| Compound | Space group | Functional | Remark | Result | lab value |
|---|---|---|---|---|---|
| cubic CaF2 | - | HSE | - | theoretical band gap 9.5 eV | band gap 12.0 eV |
| Ga4SbAs3 | Pmc21 | HSE | - | theoretical smallest valence-to-conduction band separation at the same k-point 1.09 eV | GaAs0.75Sb0.25 (alloy, F-43m): band gap 1.08 eV (film, 300 K, photoemission) |
| LiF | Fm-3m | DD-r2SCANH | - | theoretical band gap 15.9 eV | band gap 13.7 eV (single crystal, optical absorption) |
| 10 µm of 3C-GaP, doped to 1e16 cm⁻³ | - | VASP (PBE) | an upper limit | tunneling current density at breakdown (log10) -20 A/cm² | - |